Computed values

At the r2SCAN level, Sc2Ir5SiB2 (space group P4/mbm) shows a lattice constant a of 9.188 Å and a lattice constant c of 3.108 Å. In experiments on it, a = 9.227, c = 3.069 Å (diffraction).

At the r2SCAN+rVV10 level, wurtzite GaN with 8.33% Ca and 4.17% Ta on the cation sublattice (relaxed lattice parameters and positions (zero stress), one Ga42Ca4Ta2N48 SQS, no configurational averaging) shows an effective coordination number of N of 3.8 and a mean bond length of N of 1.958 Å.

According to r2SCAN, a pair made of a lattice vacancy and H at an interstitial site in Ge-I (at the measured lattice, charge -3, C3v symmetry, local vibrational mode: the highest of 2, mainly a stretch of Ge-H) (remark: the cell may be too small) has a harmonic wavenumber of 2017 cm-1, a harmonic wavenumber (64-site cell, one k-point) of 1923 cm-1 and a harmonic wavenumber (D in place of the defect's H) of 1435 cm-1.

According to LAK on r2SCAN geometries, a Zn atom (neighbours O at 1.87, 1.91, 1.94 and 2.07 Å; H at 1.76 Å; nearest metal Zn at 2.79 Å; 1.76 Å from the defect) at interstitial H (charge 0; as H on metal; nearest metals Zn at 1.6 Å, Zn at 1.8 Å, Zn at 2.4 Å, Zn at 3.2 Å and Zn at 3.3 Å) in amorphous InGaZnO_x (In/Ga/Zn molar ratio 5/1/6) (remark: a learned potential made the glass; the structure isn't a minimum in HSE06; this form is never the stable one in HSE06) has a net s spin on the atom (in its PAW sphere) of -0.013 electrons, a net p spin on the atom (in its PAW sphere) of -0.016 electrons and a net d spin on the atom (in its PAW sphere) of 0.149 electrons.

At the rev-vdW-DF2 level, the step CH3CH2OH* + F* → CH3CH2O* + HF* on Mo(110) with a preadsorbed F coverage of 10.7 nm⁻² (slab cell with a surface area of 1.12 nm²) (remark: this method missed its lab check on clean surfaces' barriers; the layer rearranges into a higher form than its reference, and a lower one may exist; the layer has a lower arrangement that the search missed) shows an activation barrier from the separately adsorbed reactants of 0.89 eV.

According to a collision-limit estimate on ωB97M-V//PBE0-D3(BJ), the gas-phase reaction Fe(C4H6)(CO)3 → Fe(CO)3 + butadiene (C4H6: butadiene) (remark: not checked against measurements; unsure, as CCSD(T) disagrees) has a log10 of an upper bound on the high-pressure rate constant in s⁻¹ (200 °C) of -4.0, a log10 of an upper bound on the high-pressure rate constant in s⁻¹ (300 °C) of 0.4 and a log10 of an upper bound on the high-pressure rate constant in s⁻¹ (400 °C) of 3.5.

According to LAK on r2SCAN geometries, an In atom (neighbours O at 2.06, 2.07, 2.08 and 2.10 Å; nearest metal Zn at 3.01 Å; 3.78 Å from the defect) at an O vacancy holding one H (charge 0; as H on metal; the missing O was bonded to 1 Ga and 3 Zn; nearest metals Ga at 1.6 Å, Zn at 1.8 Å, Zn at 2.2 Å, Zn at 3.7 Å and Zn at 3.8 Å) in amorphous InGaZnO4 of low density (4.75 g/cm³) (remark: a learned potential made the glass; this form is never the stable one in HSE06) has a net s spin on the atom (in its PAW sphere) of 0.006 electrons, a net p spin on the atom (in its PAW sphere) of 0.004 electrons and a net d spin on the atom (in its PAW sphere) of 0.000 electrons.

According to HSE06, F on O's site in amorphous In-Ga-Zn oxide (In:Ga:Zn = 1:3:6) (at an O site originally bonded to Ga at 1.79 Å, Zn at 1.90 Å, Zn at 2.00 Å) (remark: a learned potential made the glass; not checked against measurements; one site in one model; a lower form of another sort isn't counted) has a transition level below conduction band (+1/-1) of -0.44 eV.

At the HISS + one-dimensional multiphonon theory with HSE06 coupling level, substitutional Fe on the Al site in alpha-Al2O3 (space group R-3c, #167) (total magnetic moment 4 μB for q = -1 and 3 μB for q = -2) (remark: other routes probably dominate; depends on where the coupling is taken; such values missed their lab check badly, and real capture can be far faster) shows a direct multiphonon capture cross-section at 300 K (electron capture at charge -1) of 3.7e-19 cm².

According to PBEsol at r2SCAN's lattice, vanadium (V, which isn't a vacancy) on Si's site next to interstitial H in 4H-SiC (space group P63mc) (4H polytype, charge +1, C1 but nearly Cs symmetry, local vibrational mode: the 2nd highest of 2) (remark: may lie within the host's longitudinal optical band) has a harmonic wavenumber of 1024 cm-1.

At the ωB97M-V/SMD//B3LYP-D4 level, the second transition state in the aqueous cleavage of the Si-Cl bond of Si(OH)3-Cl by F⁻ (3 further explicit waters, etchant at 1 mol/L, associative path; at this point: Si-Cl breaks) shows a Si-Cl Wiberg bond order (bond to the leaving group) of 0.36, an intrinsic atomic orbital charge on the central Si of 1.87 e and an intrinsic atomic orbital charge on the leaving Cl of -0.71 e.

At the harmonic transition-state theory on r2SCAN+rVV10//rev-vdW-DF2 level, the reaction Ir(Me-amd)(CO)2* + H* → Ir(CO)2* + HMe-amd* on Ir(111) (HMe-amd: N,N'-dimethylacetamidine, Me-amd: N,N'-dimethylacetamidinate) (remark: the same calculation in rev-vdW-DF2 missed its lab check on barriers; DFT didn't follow the whole path) shows a log10 of the forward rate constant in s⁻¹ (200 °C, per site at unit coverages) of -2.1, a log10 of the forward rate constant in s⁻¹ (300 °C, per site at unit coverages) of -0.1, a log10 of the forward rate constant in s⁻¹ (400 °C, per site at unit coverages) of 1.3 and a log10 of the backward rate constant in s⁻¹ (300 °C, per site at unit coverages) of 3.5.

At the optB88-vdW//r2SCAN+rVV10 level, the reaction O-H* + Ru(C6H6)(chd) → O-Ru(chd)(C6H6·H)* (Ru(C6H6)(chd) = (benzene)(1,3-cyclohexadiene)ruthenium) on methylated amorphous SiO2 (a model of SiOCH), with 2.8 Si-CH3 and 1.4 OH per nm² (1.45 nm² cell) (remark: not checked against measurements; one patch of a glass that a learned potential made; the slab may have a lower form) shows a reaction energy (from the separated reactants to the adsorbed products) of -0.30 eV.

According to r2SCAN, an O-O dimer formed by self-trapped holes (peroxide, defect charge +2) in an amorphous oxide with cation ratio In:Ga:Zn = 1:4:1 (in a few-Å radius around an O site at the VB edge, original nearest neighbors Ga 1.82 Å, Ga 1.91 Å, In 2.10 Å) (remark: a learned potential made the glass; not checked against measurements, and a related check on crystals missed; a single hole may be bound too weakly; one site in one model; includes a lasting rearrangement of the glass; the holes would rather be in the valence band) has an effective correlation energy U of -0.47 eV.

According to PBEsol on HSE06 geometries, Tl on Si's site in diamond cubic Si (space group Fd-3m) (charge 0, spin 1/2, about C3v symmetry, nucleus: Si with 4 Si at 2.35 to 2.36 Å, 3.71 Å from the atom with the most spin, mean of 3 alike) (remark: probably depends on the cell's size; the isotropic part lacks core polarization) has an isotropic ²⁹Si hyperfine coupling a of -6.92 MHz and an axial ²⁹Si hyperfine coupling b (A∥ = a + 2b) of -3.47 MHz.

According to RPBE//rev-vdW-DF2, the transfer of one hydrogen atom from CH3CH(CH3)OH* to the surface, leaving CH3C(CH3)OH*, on Ru(0001) initially covered with 1.9 EtCp groups/nm² (slab cell with a surface area of 1.59 nm²) (remark: the reactant is unbound in this method, so this means little) has an activation barrier from the adsorbed reactant of 1.46 eV.

At the r2SCAN level, polar orthorhombic (Pca21) ZrO2 with Zn on 9.38% of the cation sites and compensating vacancies on 4.69% of the O sites (at zero stress, single quasirandom Zr29Zn3O61 supercell without domain walls, tensor axes: 1 long axis, 3 along P (P = 0 in fluorite)) (remark: not checked against measurements) shows an elastic constant C44 of 64 GPa, an elastic constant C55 of 66 GPa and an elastic constant C66 of 86 GPa.

According to ωB97M-V//PBE0-D3(BJ), the gas-phase reaction Sn(hfac)2 + H2O → Sn(OH)(hfac) + Hhfac (hfac: hexafluoroacetylacetonato) (remark: not checked against measurements) has a reaction enthalpy at 298 K of 63.6 kJ/mol, a Gibbs energy of reaction at 298 K and 1 bar of 48 kJ/mol, a Gibbs energy of reaction at 500 K and 1 bar of 35 kJ/mol and a Gibbs energy of reaction at 700 K and 1 bar of 22 kJ/mol.

According to ωB97M-V//ωB97X-D3(BJ), gaseous SbH2(iPr) (name: dihydrido(isopropyl)antimony) (remark: not checked against measurements; the ion is at best metastable) has an adiabatic electron affinity of -0.67 eV and an anion vertical detachment energy of 0.52 eV.

According to PBEsol on r2SCAN geometries, Bi_Ta at the unstable stacking fault along the 1/2[1-11] slip path on (110) in Ta (space group Im-3m, #229) (remark: not checked against measurements) has a segregation energy (on the site nearest the fault plane, negative if bound) of -0.135 eV.

According to r2SCAN with spin–orbit coupling, RhMoP (space group Pnma, #62) (r2SCAN-relaxed structure, b < a < c) has a product ρλ of resistivity and mean free path (constant mean free path, along a) of 34.8 ×10⁻¹⁶ Ω m², a product ρλ of resistivity and mean free path (constant mean free path, along b) of 17.5 ×10⁻¹⁶ Ω m², a product ρλ of resistivity and mean free path (constant mean free path, along c) of 46.8 ×10⁻¹⁶ Ω m² and a product ρλ of resistivity and mean free path (constant mean free path, from the conductivity's mean over directions) of 27.9 ×10⁻¹⁶ Ω m².

According to r2SCAN+rVV10 on rescaled rev-vdW-DF2 geometries, substitutional Ga on one Si site 5.1 Å below the Si-terminated PtSi(011) surface (cell edges b₀ < a₀ < c₀) (remark: the same calculation in rev-vdW-DF2 missed its lab check on pure metals) has a substitution energy (Ga taken from gaseous GaH3 minus 3/2 H2, Si returned to solid Si) of -1.88 eV.

According to HSE06 on r2SCAN geometries, an O atom (bonded to 3 In and 1 Zn; 2.92 Å from the defect) at interstitial H (charge -1; as a hydroxyl; nearest metals Zn at 2.3 Å, In at 2.5 Å, In at 2.6 Å, In at 2.6 Å and In at 2.8 Å) in amorphous In-Ga-Zn oxide (In:Ga:Zn = 4:1:1) (remark: such values missed their lab check; a learned potential made the glass; it may ionize in a larger cell; metals trap two of the electrons, and in HSE06 such forms are almost never as stable as charge +1) has a quadrupole coupling C_Q of ¹⁷O of 1.76 MHz.

According to ωB97X-D3(BJ), gaseous Sn(NMe2)3⁺ (singlet, cation of: tris(dimethylamido)tin) has a Hirshfeld charge on the Sn atom of 0.82 e and a Hirshfeld charge on each dimethylamido ligand of 0.06 e.